[r2SCAN] yttrium orthoaluminate [#167] (remark: doubtful: the cell is unstable against strain in DFT): bulk elastic modulus = 211 GPa; vs observed: YAlO3 (GdFeO3-type perovskite, Pnma): bulk modulus 192 GPa (isothermal, from high-pressure compression)
[PBEsol+D3] zinc-blende BP [F-43m], (110) surface, 16.0 Å film: IP = 5.48 eV
[PBE] (001)-oriented B6Mg2Mn surface [#12], 12.4 Å film: surface energy per unit area = 1.74 J/m^2
[PBEsol] molybdenum trioxide-II: computed E_gap = 1.56 eV; vs observed: MoO3 (orthorhombic alpha-MoO3, Pnma): band gap 3.2 eV